Computed values

Crystal & Space group & System & experiment & Method & Remark & Result \\
\hline
MoS6Se2W3 & Cm, No. 8 & - & - & rev-vdW-DF2 & - & theoretical smallest direct gap 1.377 eV \\
HfO6Sr2Zr & P4/mmm, No. 123 & - & - & WC & - & theoretical smallest direct gap 3.721 eV \\
hexagonal Si2W & - & - & - & B3LYP & - & theoretical smallest direct gap 1.567 eV \\
Hf3N8Si3 & C2, No. 5 & - & - & HSE06@PBE & - & theoretical smallest direct gap 3.078 eV \\
O4SiSn & P2, No. 3 & +1.5% uniaxial deformation along [010] & - & PBEsol & - & energy relative to the unstrained cell 0.102 meV/atom; uniaxial stress, positive in tension 0.456 GPa \\
ClHOPb & Pnma, No. 62 & +2.25% shear, axes [001] and [010] & - & LDA & - & electron effective mass 0.83 electron masses \\
hcp Zn & P63/mmc & +1% uniaxial strain along [0001] & - & PBE & doubtful & energy relative to the unstrained cell 0.400 meV/atom \\
hcp Lu & - & under 4 GPa & - & PBEsol & - & resistivity times mean free path, ρλ (along c) 5.545 10⁻¹⁶ Ω m² \\
MgZnO2 & Cm & +4.5% uniaxial strain along [001] & - & PW91 & - & electron effective mass 0.26 electron masses \\
HgPb3Se4 & R3m, No. 160 & keeping the Cd3HgSe4 lattice & - & LDA & doubtful & density of states within about 0.2 eV of the Fermi level 0.299 states/eV per atom \\
hexagonal InN & - & - & C12 104 GPa (wurtzite, 300 K); InN (P63mc): C11 225 GPa (film, grazing-incidence inelastic x-ray scattering), C13 108 GPa (film, grazing-incidence inelastic x-ray scattering), C33 265 GPa (film, grazing-incidence inelastic x-ray scattering) & GFN1-xTB (tight binding) & - & shear modulus (Hill average) 28.55 GPa; Young's modulus (Hill average) 76.21 GPa; elastic constant C11 118.8 GPa; elastic constant C12 56.96 GPa; elastic constant C13 52.31 GPa; elastic constant C33 130.8 GPa \\
Cu2Sb-type Mn2Sb & - & - & formation enthalpy -7.8 kcal/mol (298 K) & SevenNet-0 (machine-learned potential) & not the ground state & formation energy 0.06 eV per atom \\
Ti4ZnPbC2 & P-6m2 & - & - & LDA & - & density of states within about 0.2 eV of the Fermi level 0.505 states/eV per atom \\
4H-S2Sn & - & under biaxial strain of +1.6% in the (0001) plane & unstrained S2Sn (4-layer polytype, P63mc): band gap 2.22 eV (optical absorption) & GW (G₀W₀@PBE) & - & theoretical band gap 1.73 eV \\
N6Nb2V3Zr & P3m1, No. 156 & - & - & PBE & - & volume 9.9 Å³ per atom \\
MoNbW & P3m1, No. 156 & under 6 GPa & - & PET-OMat-S (machine-learned potential) & - & volume 16.2 Å³ per atom \\
N2TaW & Pmm2, No. 25 & (100)-plane biaxial strain: +3%, cell clamped out of plane & - & LDA & - & theoretical band gap 0.00 eV \\
TiHfSi4 & F222 & - & - & PET-MAD-S 1.6 (machine-learned potential) & - & lowest optical phonon at the zone centre (negative if imaginary) 153.7 cm⁻¹ \\
Ge6Si5Zr & P3m1, No. 156 & - & - & PET-OMat-S (machine-learned potential) & - & lowest optical phonon at the zone centre (negative if imaginary) -26.69 cm⁻¹ \\
MgCdSn2O6 & R3 & - & - & PBE+D3(BJ) & - & hole mass (harmonic mean over directions) 2.316 m_e \\
AuCuO2 & R-3m, No. 166 & - & - & rVV10 & doubtful: it includes the strain energy of another functional's geometry & formation energy -0.19 eV per atom \\
CoGeNiSi & P21, No. 4 & - & - & PET-OMat-S (machine-learned potential) & - & formation energy -0.33 eV per atom \\
BiC2Nb & P63mc, No. 186 & - & - & LDA & - & hole mass (harmonic mean over directions) 0.367 m_e \\
AlN3ScY & P3m1, No. 156 & - & - & AM05 & doubtful: the gap is so narrow that the bands may be inverted & hole mass (harmonic mean over directions) 0.419 m_e \\
PbSiSn & C2/m, No. 12 & - & - & LDA & - & bulk modulus 46 GPa \\
Si5C4Sn & R3m & at 4.5 GPa & - & LDA & - & theoretical band gap 0.00 eV \\
AlP3Y2 & P-6m2, No. 187 & - & - & PBE & doubtful: it includes the strain energy of another functional's geometry & formation energy -1.01 eV per atom \\
NbReS3Se & P3m1, No. 156 & - & - & LDA & doubtful: it includes the strain energy of another functional's geometry & formation energy -0.83 eV per atom \\
Mo3NSc & Pm-3m, No. 221 & under 1.5 GPa & - & WC & - & density of states within about 0.2 eV of the Fermi level 0.989 states/eV per atom \\
Hg3SSeTe & P3m1, No. 156 & - & - & Stillinger-Weber (force field) & - & volume 28.7 Å³ per atom \\
Fe6MnPt & Cmmm, No. 65 & - & - & r2SCAN & - & magnetic moment 2.54 μB per atom \\
stannite Cu2CdGeSe4 & I-42m & +0.75% biaxial strain in the (110) plane & - & r2SCAN & - & volume 23.3 Å³ per atom \\